Simulation summary

Formula; Space group; Case; measured; Theory; Result
orthorhombic TiIrCu; Cmcm, no. 63; fixed TiCoCu cell; -; DFT-PBEsol; near-Fermi-level density of states (DOS, window half-width ≈ 0.2 eV) 0.449 states/eV per atom
trigonal KCdSbCl6; P312, no. 149; (0001) in-plane biaxial strain of -3%; -; DFT-HSE06; calculated band-gap energy 4.4 eV
NaGeSb; P63mc; +2% biaxial strain in the (0001) plane; -; r2SCAN+SOC; volume 29 Å3/atom
beta-Ta2H; C222, no. 21; -; -; DFT-PBEsol; volume 13 Å3/atom
Sc2HfCu; P4/mmm; +0.5% uniaxial strain along [001]; -; DFT-r2SCAN; ⟨ε_⊥⟩ -0.156 %
cubic MgRh2Si; Fm-3m, no. 225; -; -; rMS-RPBEl; volume 13 Å3/atom
Cu2ZnSnS4; I-42m; -1.5% uniaxial strain along [100]; unstrained Cu2ZnSnS4 (I-4): volume = 20.02 Å³/atom (293 K, diffraction); DFT (LDA); volume 19 Å3/atom
Mg2Al2S2Se3; P-3m1; -1.5% uniaxial strain along [1-100]; -; rVV10; minimum optical phonon frequency ω_min at the Γ point (imaginary modes negative) 37.85 cm-1
scheelite-type CaMoO4; I41/a, no. 88; +1% [001] uniaxial strain; unstrained CaMoO4 (I41/a): band gap = 3.87 eV (powder, optical band gap); DD-r2SCANH; calculated min. direct gap 6.108 eV
RuB2; Pmmn; +1% biaxial strain in the (100) plane; -; DFT-r2SCAN; minimum optical phonon frequency ω_min at the Γ point (imaginary modes negative) 139.1 cm-1
hexagonal BaZnGe; P63/mmc, no. 194; (0001) in-plane biaxial strain of +1.6%; unstrained BaZnGe (P63/mmc): a = 4.457, c = 9.655 Å (diffraction); DFT-r2SCAN; "lattice constant a 4.495 Å; cell parameter along the c axis 9.668 Å; mass per unit volume 5.406 g cm⁻³; nearest-neighbor distance averaged over all atoms 2.912 Å; min. Zn–1NN distance 2.595 Å; longest Zn–X distance (X = first-shell neighbor) 2.595 Å"
orthorhombic WNi2; Immm, no. 71; -; -; DFT-r2SCAN; "near-Fermi-level density of states (DOS, window half-width ≈ 0.2 eV) 0.567 states/eV per atom; mean magnitude of the group velocity on the Fermi surface 4.356 10⁵ m/s; Hill-averaged shear modulus G_H 110.0 GPa; aggregate Young's modulus Y (VRH) 291.1 GPa; VRH Poisson's ratio 0.323; speed of sound (longitudinal, polycrystalline) 5.536 km/s"
orthorhombic Al6P5As; C222, no. 21; +0.8% [010] uniaxial strain; -; BEEF-vdW; calculated min. direct gap 1.760 eV
monoclinic Ni3Sn4; C2/m, no. 12; -; -; DFT-HSE06; minimum optical phonon frequency ω_min at the Γ point (imaginary modes negative) 98.63 cm-1
KMgAgTe2; I-4m2; -; -; DFT-r2SCAN; formation enthalpy -0.9 eV atom⁻¹
ecandrewsite (ZnTiO3); -; +0.75% [0001] uniaxial strain; -; DFT-r2SCAN; "strain energy E_s 0.395 meV/atom; applied uniaxial stress (σ > 0 for tension) 1.649 GPa"